First-principles data

| Crystal | Symmetry | Case | Method | Remark | Result | expt. |
|---|---|---|---|---|---|---|
| stumpflite (PtSb) | - | - | LAK | - | DOS near E_F (about ±0.2 eV) 0.429 states/eV per atom | - |
| VHI | P63/mmc | - | r²SCAN | - | DOS near E_F (about ±0.2 eV) 0.802 states/eV per atom; spin polarisation near the Fermi level 100 %; largest atomic spin magnetic moment 2.611 μ_B | - |
| D023 TiAl3 | I4/mmm | - | GGA-PBEsol | - | DOS near E_F (about ±0.2 eV) 0.346 states/eV per atom | - |
| TaVAsP | Imm2 | - | vdW-DF-cx | - | DOS near E_F (about ±0.2 eV) 0.337 states/eV per atom; average v_F 2.617 10⁵ m/s | - |
| ordered Cu2Sb0.5As0.5 | P4mm | ε_biax = +2.25% in the (001) plane | PBE+D3(BJ) | - | DOS near E_F (about ±0.2 eV) 0.342 states/eV per atom | - |
| CaBGeP | P4/nmm | - | GGA-PBEsol | doubtful | DOS near E_F (about ±0.2 eV) 0.279 states/eV per atom | - |
| ordered PbTe0.5S0.5 | Ima2 | - | TPSS | doubtful | DOS near E_F (about ±0.2 eV) 0.135 states/eV per atom | - |
| SrLuAl4Ge4 | P2/m | - | GGA-PBE | - | DOS near E_F (about ±0.2 eV) 0.210 states/eV per atom | - |
| Ti2ZnSn | Pmmm | P = 1.5 GPa | r2SCAN+rVV10 | - | DOS near E_F (about ±0.2 eV) 0.660 states/eV per atom; average v_F 3.626 10⁵ m/s | - |
| W2CrAlN2 | P4mm | - | GGA-PBE | - | DOS near E_F (about ±0.2 eV) 0.605 states/eV per atom | - |
| ordered TiSi0.5Ge0.5 | Pmmm | applied [001]–[010] shear of +3.38% | r²SCAN | - | DOS near E_F (about ±0.2 eV) 0.518 states/eV per atom; E_strained − E_unstrained -0.902 meV per atom; shear stress component -0.385 GPa | - |
| CaLaSn2O6 | R32 | - | GGA-PBE | - | DOS near E_F (about ±0.2 eV) 0.117 states/eV per atom | - |
| ScPd4AuZn2 | R-3m | - | LDA | - | DOS near E_F (about ±0.2 eV) 0.471 states/eV per atom | - |
| Fe2Au3Ni3 | P-4m2 | - | GGA-PBE | - | DOS near E_F (about ±0.2 eV) 1.069 states/eV per atom; spin polarisation near the Fermi level -75.06 %; largest atomic spin magnetic moment 3.129 μ_B | - |
| WNbS3Te | P3m1 | - | LDA | - | DOS near E_F (about ±0.2 eV) 0.722 states/eV per atom | - |
| RuIrO4 | Cmmm | - | GGA-PBEsol | - | DOS near E_F (about ±0.2 eV) 0.465 states/eV per atom | - |
| CuNi2AuSn2 | P-3m1 | - | GGA-PBE | - | DOS near E_F (about ±0.2 eV) 0.332 states/eV per atom | - |
| θ-CuGa2 | - | (001) biaxial strain, ε_∥ = +4.5%, ε_⊥ = 0 | r²SCAN | - | DOS near E_F (about ±0.2 eV) 0.302 states/eV per atom; average v_F 10.68 10⁵ m/s; mean in-plane stress σ_∥ (positive = tensile) 6.516 GPa | - |
| Co (cobalt) | Fd-3m | - | WC | - | DOS near E_F (about ±0.2 eV) 1.277 states/eV per atom; spin polarisation near the Fermi level -60.34 %; largest atomic spin magnetic moment 1.760 μ_B | Co (phase not stated): ordered moment 1.71 μB (for Co, spin moment, 3d plus 4s, neutron diffraction) |
| ordered Si2.5Ge0.5C2 | P3m1 | - | LDA | - | DOS near E_F (about ±0.2 eV) 0.186 states/eV per atom | - |
| LuCu5 | F-43m | (001) biaxial strain, ε_∥ = +2%, ε_⊥ = 0 | GGA-PBEsol | - | DOS near E_F (about ±0.2 eV) 0.557 states/eV per atom; E_strained − E_unstrained 8.579 meV per atom; mean in-plane stress σ_∥ (positive = tensile) 5.080 GPa | - |
| hexagonal tantalum diboride | - | applied [11-20]–[1-100] shear of +2.25% | GGA-PBE | - | DOS near E_F (about ±0.2 eV) 0.342 states/eV per atom; average v_F 8.531 10⁵ m/s; E_strained − E_unstrained 3.318 meV per atom; shear stress component 5.001 GPa | - |
| hcp hafnium | P6_3/mmc | - | GGA-PBE | - | DOS near E_F (about ±0.2 eV) 0.794 states/eV per atom; average v_F 3.986 10⁵ m/s; polycrystalline shear modulus in the Voigt-Reuss-Hill approximation 55.73 GPa; isotropic Young's modulus in the Voigt–Reuss–Hill (VRH) scheme 142.8 GPa; c11 181.7 GPa; c12 72.37 GPa | shear modulus 56 GPa (hcp), Young's modulus 138 GPa (hexagonal, 298 K), C11 181.1 GPa (α, hcp, single crystal, 298 K, adiabatic), C12 77 GPa (experimental value quoted from Landolt-Börnstein) |
| CoAgSi2 | Pmc2_1 | - | LDA | - | DOS near E_F (about ±0.2 eV) 0.368 states/eV per atom | - |
| Ti5AlI2 | I4/mmm | - | r2SCAN+rVV10 | doubtful: the average over energy may be far from the value at the Fermi level itself, and can even change the other way | DOS near E_F (about ±0.2 eV) 0.925 states/eV per atom | - |
| CdSiSe2 | P-6m2 | -3% uniaxial deformation along [0001] | rev-vdW-DF2 | - | DOS near E_F (about ±0.2 eV) 0.260 states/eV per atom; E_strained − E_unstrained 4.618 meV per atom; uniaxial stress (tension positive) -1.703 GPa | - |
| MgCu2 | Fd-3m | - | LDA (VWN) | - | DOS near E_F (about ±0.2 eV) 0.404 states/eV per atom | - |
| Ge8SiC | Imm2 | applied [100]–[010] shear of +3.38% | GFN1-xTB (tight binding) | - | DOS near E_F (about ±0.2 eV) 0.057 states/eV per atom; E_strained − E_unstrained 2.361 meV per atom; shear stress component 1.040 GPa | - |
| SnReTe4 | P-6m2 | - | rev-vdW-DF2 | - | DOS near E_F (about ±0.2 eV) 0.681 states/eV per atom | - |
| Li4CuAsF3 | P6/mmm | - | PBEsol+D3 | - | DOS near E_F (about ±0.2 eV) 0.442 states/eV per atom | - |
| CuZnO2 | R3m | - | r²SCAN | - | DOS near E_F (about ±0.2 eV) 0.617 states/eV per atom; average v_F 2.443 10⁵ m/s | - |
| FeBr2 (iron(II) bromide) | - | 2D sheet | WC | - | DOS near E_F (about ±0.2 eV) 0.824 states/eV per atom; spin polarisation near the Fermi level -100 %; largest atomic spin magnetic moment 3.477 μ_B | - |